First-principles data

In [P4₁32] by r2SCAN+rVV10 -> average volume per atom 26 Å³ per atom [experimental value: In (I4/mmm): volume = 25.49 Å³/atom (diffraction)]
Au₂Sn₂Sr(010) surface [P2₁/m], film 9.2 angstroms in thickness by r2SCAN meta-GGA (remark: doubtful: the cells may differ in a second way, such as a distortion that only some of them made, so their differences needn't come from the stated change) -> WF 3.9 eV
NdIrP [I41md], (110) surface, 4.3 Å film by PBEsol+SOC -> N(E) within ~0.2 eV of EF 1.597 states/eV per atom, highest spin magnetic moment among all atomic sites 3.034 μB, max. abs. orbital moment on a single atom 2.023 μB
Rh₉W₂Zn [P4/mmm] by GGA-PBEsol -> B0 280 GPa
GaNb(001) surface [I4₁/amd], film 14.8 angstroms in thickness by DFT-LDA (remark: doubtful: it includes the strain energy of another functional's geometry) -> γ_surf 2.4 J m-2
CoGaRuV [F4̄3m] by GGA-PBEsol -> N(E) within ~0.4 eV of EF 0.887 states/eV per atom, spin polarization ratio near the Fermi energy 48.43 %, highest spin magnetic moment among all atomic sites 0.682 μB
chalcopyrite As₂SnZn, Mo substitutional on Zn, 1 in every 8 substituted by HSE06 hybrid DFT -> calculated gap between the highest occupied and lowest unoccupied levels 0.199 eV
ClSbSe [P2₁/m], two-dimensional structure, layer count 2 by rVV10 -> E_vac − E_VBM 6.1 eV
AlCu₂Y₃(110) surface [P4/mmm], film 9.7 angstroms in thickness by HSE06 hybrid DFT (remark: doubtful: it includes the strain energy of another functional's geometry) -> γ_surf 1.2 J m-2
PuBi [Fm-3m], (110) surface, 8.9 Å film by PBEsol+SOC (remark: not the ground state) -> N(E) within ~0.2 eV of EF 3.909 states/eV per atom, highest spin magnetic moment among all atomic sites 4.982 μB, max. abs. orbital moment on a single atom 2.973 μB
CrMnAl2 [P4mm], (110) surface, 10.2 Å film by r2SCAN+rVV10 -> N(E) within ~0.2 eV of EF 0.620 states/eV per atom
CuIrMo₆ [Pm3̄], Pt substitutional on Cu, 1 in every 4 substituted by r2SCAN meta-GGA -> energy of substitution -1.0 eV